Simulation summary

InAlSe3 (R32, #155) by PET-MAD-S 1.6 (machine-learned potential) => V/N 23 Å³ per atom
Li3Ga2 (R-3m, #166) by PET-OMAD-S (machine-learned potential) => V/N 15 Å³ per atom; vs experimental value: volume 15.30 Å³/atom (diffraction)
cubic boron arsenide by PET-MAD-S 1.6 (machine-learned potential) => V/N 14 Å³ per atom; vs experimental value: volume 13.63 Å³/atom (diffraction)
Al4PSb3 (Cm, #8) by PBE => V/N 28 Å³ per atom
rock-salt lead telluride (Fm-3m, #225) by PET-OMat-S (machine-learned potential) => V/N 35 Å³ per atom; vs experimental value: volume 33.60 Å³/atom (diffraction)
InGa2P3 (Cmc21) by PET-MAD-S 1.6 (machine-learned potential) => V/N 22 Å³ per atom
Al4P2AsSb (Pm, #6) by PBEsol => V/N 23 Å³ per atom
baddeleyite-type TiO2 (P21/c) by r2SCAN => V/N 10 Å³ per atom; vs experimental value: volume 8.68 Å³/atom (diffraction)
MnFePt6 (Fm-3m, #225) by PBEsol (remark: not the ground state) => V/N 14 Å³ per atom
niobium monosulfide (NbS) (P-6m2, #187) by PBEsol => V/N 15 Å³ per atom; vs experimental value: volume 15.55 Å³/atom (diffraction)
TiNbRu4Al2 (R-3m, #166) by PBEsol => V/N 14 Å³ per atom
Mg3Zn2O5 (C2/m, #12) by PBEsol => V/N 10 Å³ per atom
sphalerite-type cadmium selenide by PBEsol => V/N 28 Å³ per atom; vs experimental value: CdSe (P63mc): volume 28.05 Å³/atom (diffraction)
Cd8ZnHg3S2Se10 (P1, #1) by PET-OMat-S+D3(BJ) (machine-learned potential) => V/N 28 Å³ per atom
Fe3CoPdNi (Cm, #8) by SevenNet-l3i5 (machine-learned potential) => V/N 12 Å³ per atom
MoAl5 (P6322, #182) by PBE => V/N 15 Å³ per atom; vs experimental value: volume 15.43 Å³/atom (diffraction)